[r2SCAN] Sn3Cd3Se5Te in P4mm: formation energy = -0.48 eV/atom
[PBEsol] PdCu in Pnma: formation energy = -0.09 eV/atom [experiment: PdCu (Pm-3m): formation enthalpy = -25.3 kJ/mol]